With DFT-HSE06, we obtain for Sc2InYN4 [P2/m, #10] a computed smallest direct gap of 1.863 eV.
Calculations on Cs2AuAs [Cmcm] with AM05 yield a formation energy of -0.44 eV/atom.
Calculations on Hf2Zr4Ga3N3 [P1, #1] with DFT-HSE06 yield a computed band gap of 0.00 eV.
Calculations on Lu3AlC [Pm-3m, #221] (lattice fixed to that of Sc3AlC) with DFT-r2SCAN yield a mean distance to the nearest neighbour of 2.438 Å and a mean distance from the Lu site to its 2 nearest neighbours of 2.251 Å.
With GFN1-xTB (tight binding), we obtain for ZrSnPt3Se10 [P3m1, #156] (at 6 gigapascals) a volume of 18.7 Å³/atom.
Calculations on Au3Pd [P63/mmc, #194] with r2SCAN+rVV10 yield a computed band gap of 0.00 eV.
With DFT (LDA), we obtain for La2Ni3Si [P-6m2, #187] a density of states within about 0.2 eV of the Fermi level of 0.652 states/eV per atom.
Calculations on WFe3 [Pm-3m, #221] with DFT-HSE06 (remark: doubtful: the cell isn't fully relaxed) yield a volume of 12.3 Å³/atom.
Calculations on tetragonal barium peroxide [I4/mmm, #139] (uniaxial strain ε = +1.5% along [001]) with DFT-r2SCAN (remark: without LO-TO splitting) yield a highest zone-center phonon of 898 cm-1. Measurements on unstrained BaO2 (I4/mmm) find a highest zone-centre phonon of 843 cm⁻¹ (powder, Raman).
With DFT-PBEsol, we obtain for Rh4Pt [I4/m, #87] an elastic constant C33 of 457.0 GPa, an elastic constant C44 of 194.0 GPa, a Poisson's ratio (Hill average) of 0.270, a longitudinal speed of sound in a polycrystal of 5.908 km/s, a transverse speed of sound in a polycrystal of 3.318 km/s and an elastic Debye temperature of 458.3 K.
Calculations on ordered BaYAs0.5P0.5 [Imma, #74] with DFT-r2SCAN yield a density of 4.201 g/cm³, a mean distance to the nearest neighbour of 3.089 Å, a lattice constant a of 6.390 Å, a lattice constant b of 6.392 Å, a lattice constant c of 21.61 Å and a mean distance from the Y site to its 8 nearest neighbours of 3.057 Å.
Calculations on Ge3S5Se [Cm] with DSH yield a computed smallest direct gap of 1.305 eV.
Calculations on CoNiCuSn2 [P3m1, #156] (lattice fixed to that of CoNiCuAl2) with AM05 yield a density of states within about 0.2 eV of the Fermi level of 0.434 states/eV per atom.
Calculations on ordered Ti1.5Hf0.5CN [Cmmm, #65] with AM05 yield a computed band gap of 0.00 eV.
Calculations on hexagonal-diamond Ge [P63/mmc] with DFT-PBEsol yield an elastic constant C44 of 38.64 GPa, a Poisson's ratio (Hill average) of 0.219, a longitudinal speed of sound in a polycrystal of 4.970 km/s, a transverse speed of sound in a polycrystal of 2.982 km/s and an elastic Debye temperature of 346.4 K. As measured, Ge (Fd-3m) has a Poisson's ratio of 0.26 (296 K) and a longitudinal speed of sound of 5.41 km/s. As measured, Ge (cubic, Fd-3m) has a transverse speed of sound of 3.207 km/s (0 K). As measured, Ge (diamond, Fd-3m) has a Debye temperature of 360 K (mean value).
With LAK, we obtain for Mn2PtB2 [Cmmm, #65] (remark: doubtful: it includes the strain energy of another functional's geometry) a formation energy of -0.40 eV/atom.